CuInTe2 (space group I-42d) by r2SCAN meta-GGA → cell volume per atom 30.3 Å³ per atom [measured: volume = 29.33 Å³/atom (diffraction)]